First-principles data

According to HSEsol, Al4Se3S (space group P3m1) has a calculated largest eigenvalue gap in the neighborhood of the Fermi level of 1.841 eV and a calculated E_LUMO − E_HOMO of 1.841 eV.
According to PBE, GaAl5AsP5 (space group Pmm2) has a V/N of 21.3 Å3/atom.
According to r2SCAN, Pt at the Co position (next to 12 Co) in Co3Fe (space group P4/mmm) (1 in every 24 substituted) has a substitutional energy of 0.08 eV.
At the PBE+D3(BJ) level, neutral F at an interstitial site in MoNbS2Se2 (space group P3m1) (24-atom simulation cell, -0.8% equibiaxial strain parallel to (0001)) shows a D(E) averaged from about 0.4 eV below to about 0.4 eV above E_F of 0.211 states/eV per atom.
According to r2SCAN, a substitutional Pd atom in hcp platinum (space group P6_3/mmc) (1 in every 36 substituted) has a unit cell dimension a of 2.738 Å, a c lattice constant of 4.757 Å, a mean distance between the dopant and its 12 nearest neighbours of 2.793 Å and a volume change per atom of -0.130 %.
At the PBE level, Ge at the Si position in TaTiSi2 (space group Immm) (1 in every 16 substituted) shows a substitutional energy of 0.26 eV.
According to MACE-MPA-0 (machine-learned potential), GeO2 (germanium oxide) (space group R32) has a V/N of 19.6 Å3/atom. Experiment gives GeO2 (P42/mnm) a volume of 9.21 Å³/atom (diffraction).
At the LDA level, a sheet of SnZrS2Se2 (space group P2/m) (layer count 3) shows a work function Φ of 6.29 eV.
According to HSE06, a sheet of Sb2SSeTe has a calculated largest eigenvalue gap in the neighborhood of the Fermi level of 1.370 eV and a calculated E_LUMO − E_HOMO of 1.370 eV.
At the PBE level, N at the C position (next to 6 Ta) in NbTa4C5 (space group C2/m) (1 in every 15 substituted) shows a substitutional energy of -0.75 eV.
According to r2SCAN, Ga at the Si position (site 4 of 5) in SnSi5Ge6 (space group Pm) (1 in every 10 substituted) has a substitutional energy of 0.11 eV.
According to revPBE, the (110) surface plane of hafnon (hafnium(IV) silicate) (d_slab = 11.6 Å) has an ionization potential (IP) of 7.64 eV.
At the SevenNet-l3i5+D3(BJ) (machine-learned potential) level, the (100) surface plane of ZrTiO4 (zirconium titanate) (space group I-4m2) (d_slab = 7.8 Å) shows a surface formation energy of 0.87 J/m².
At the LDA level, P at the Se position in GeSb2Se2Te2 (space group R-3m) (1 in every 8 substituted) shows a D(E) averaged from about 0.4 eV below to about 0.4 eV above E_F of 0.326 states/eV per atom.
According to PBEsol, a neutral Mn interstitial in LaMnSi2 (space group Cmcm) (32-atom cell) has a D(E) averaged from about 0.4 eV below to about 0.4 eV above E_F of 0.599 states/eV per atom, a spin polarisation of the electronic states near the Fermi level of -22.04 %, a net μ_spin per cell of 13.45 Bohr magnetons and a largest atomic spin magnetic moment of 1.709 Bohr magnetons.
At the revTPSS level, Sb at the W position in MoWSe4 (space group P-3m1) (1 in every 6 substituted) (remark: doubtful) shows a net μ_spin per cell of 0.063 Bohr magnetons and a largest atomic spin magnetic moment of 0.025 Bohr magnetons.
According to PET-OMAD-S (machine-learned potential), the (010) surface of WTiO4 (space group Cmmm) (6.9 Å film) has a surface formation energy of 0.89 J/m².
At the LDA level, Zn at the B position (site 3 of 3) in AlBN2 (space group Cm) (11.1% Zn substitution) shows a largest atomic spin magnetic moment of 0.216 Bohr magnetons.
At the PBEsol level, the (100) surface of stishovite (SiO2) (space group P42/mnm) (4.2 Å film) shows a surface formation energy of 1.27 J/m². Experiment gives SiO2 (phase not stated) a mean surface energy of 0.307 J/m² (silica).
According to HSE06@PBE, ReIrLi2O6(11-20) (space group R-3) (d_slab = 5.1 Å) has an electron affinity χ of 4.25 eV.
At the PBE level, a neutral Al-site vacancy in AlScN2 (space group P4/mmm) (simulation box of 32 atoms) (remark: doubtful) shows a net μ_spin per cell of 0.003 Bohr magnetons and a largest atomic spin magnetic moment of 0.001 Bohr magnetons.
According to PBEsol, Sn4AsP3 (space group Pm-3m) has an E_form of -0.08 eV per atom.
According to LDA, MgZnSe2 (space group R3m) has a calculated smallest direct gap of 1.399 eV.
According to PBEsol, orthorhombic lanthanum gallium oxide(100) (d_slab = 5.5 Å) has a nearest-neighbor distance averaged over all atoms of 2.001 Å, a geometric slab thickness excluding atomic radii of 4.641 Å and a min. internuclear distance of 1.871 Å.